First-principles data

We ran r2SCAN+rVV10 on beta-Mn2V2O7 in C2/m, no. 12 and found that its calculated band gap is 0.52 eV. Experiment gives it a band gap of 1.75 eV (beta, monoclinic thortveitite-like, powder, UV-vis diffuse reflectance). When Co1 Fe1 in R-3m, no. 166 is calculated with MEAM (force field), the volume is 11.7 Å³/atom. In the lab, Co1 Fe1 (Pm-3m) shows a volume of 11.66 Å³/atom (diffraction). When C1 Ge6 Si1 in Cm, no. 8 is calculated with r2SCAN meta-GGA, the energy of formation is 0.27 eV/atom. We ran WC on cubic CsPbBr3 in Pm-3m, no. 221 and found that its calculated band gap is 1.57 eV. When a film with its surfaces parallel to the (100) planes of Au2 Cu8 Ge1 (about 13 Å thick (on the ordered crystal's own axes), with Ag for the outermost Au) is calculated with DFT-LDA, the work function is 5.02 eV. We ran HSE06 hybrid DFT on Ba2 O5 Rb1 Ta1 in Immm, no. 71 and found that its calculated band gap is 4.82 eV. We ran DFT (PBEsol) on tin incorporated on the gallium sublattice (Sn_Ga) in full-Heusler LiIrGa2 (1 in 16) and found that its substitution energy is 0.62 eV. When a neutral cadmium interstitial (Cd_i) in Cd2 Se1 Te5 Zn4 in P3m1, no. 156 (36-atom cell, from the pure elements) is calculated with r2SCAN meta-GGA (remark: doubtful: it includes the strain energy of another functional's geometry), the defect formation energy is 2.50 eV. We ran WC on the (001) surface of KTlCl4 in I41/a (11.3 Å film) and found that its ionization energy is 7.53 eV. When a 2D sheet of Hf1 S2 in R-3m, no. 166 (4 layers) is calculated with r2SCAN+D3(BJ), the cleavage energy is 0.35 J/m2. When Rh1 Sn4 in Ccce, no. 68 is calculated with PET-OMAD-S (machine-learned potential), the shear modulus (Hill average) is 29.01 GPa, the Young's modulus (Hill average) is 76.66 GPa, the Poisson's ratio (Hill average) is 0.321, the longitudinal speed of sound in a polycrystal is 3.605 km/s, the transverse speed of sound in a polycrystal is 1.849 km/s and the elastic Debye temperature is 218.1 K. When Rh1 Sn4 (P3121) is measured, the Debye temperature is 270 K (single crystal, calorimetric, low-temperature specific heat). When SnGe7 in C2/m is calculated with GFN1-xTB (tight binding), the density of states within about 0.4 eV of the Fermi level is 0.069 states/eV per atom.